Simulation summary

SnS2, sheet, +4% uniaxial strain along a shortest lattice vector by MACE-MPA-0 (machine-learned potential) (remark: without LO-TO splitting) -> highest zone-center phonon 311 cm⁻¹
Sn<sub>5</sub>GeSi<sub>4</sub> (space group Imm2) by PBE+D3 -> calculated smallest direct gap 0.638 eV
AgTlTe (space group Pnma), biaxially strained by +0.8% in the (001) plane by PBE -> volume 29.2 Å³ per atom; vs observed: unstrained AgTlTe (Pnma): volume = 27.63 Å³/atom (diffraction)
MoSiC2 (space group P63mc) by r2SCAN+rVV10+SOC -> density of states within about 0.2 eV of the Fermi level 0.309 states/eV per atom
NaI (space group Fm-3m), at 4 GPa by HSE06 -> calculated band gap 5.23 eV; vs observed: NaI (rock salt, Fm-3m) at ambient pressure: band gap = 5.9 eV (mostly low-temperature values)
ThZr<sub>2</sub>O<sub>6</sub> (space group P-31m) by PBEsol -> mean electronic relative permittivity 4.745, long-wavelength refractive index (mean over directions) 2.178, birefringence (extraordinary less ordinary index) -0.146
SrSi<sub>6</sub>N<sub>8</sub> (space group Imm2), -1.5% [001] uniaxial strain by r2SCAN -> lattice constant a 7.900 Å, lattice constant b 9.309 Å, lattice constant c 4.740 Å, density 3.508 g/cm³, mean distance to the nearest neighbour 1.773 Å, shortest distance from Si to its first shell of neighbours 1.673 Å; vs observed: SrSi6N8 (Imm2): a = 7.855, b = 9.26, c = 4.801 Å (diffraction, on the paper's own axes)
Pd<sub>3</sub>Cu<sub>3</sub>Sn<sub>2</sub> (space group R-3m), under 4 GPa pressure by PBE -> density of states within about 0.2 eV of the Fermi level 0.309 states/eV per atom
Sc5AlN6 (space group P3m1), on the lattice of In5AlN6 by HSE06 -> calculated smallest direct gap 4.279 eV
In<sub>3</sub>Ga<sub>2</sub>AlP<sub>6</sub> (space group Cm), under biaxial strain of +2.25% in the (001) plane, other dimensions fixed by PET-OMAD-S (machine-learned potential) -> energy relative to the unstrained cell 11.00 meV/atom, mean in-plane stress, positive in tension 3.283 GPa
WMoCo<sub>6</sub> (space group P-6m2), under 2.5 GPa pressure by PBE -> density of states within about 0.2 eV of the Fermi level 0.899 states/eV per atom, spin polarisation near the Fermi level 1.43 %, largest spin moment on one atom 0.198 μB
Al4PAs2Sb (space group R3m), +1% uniaxial strain along [0001] by PBEsol -> lowest optical phonon at the zone centre (negative if imaginary) 47.86 cm⁻¹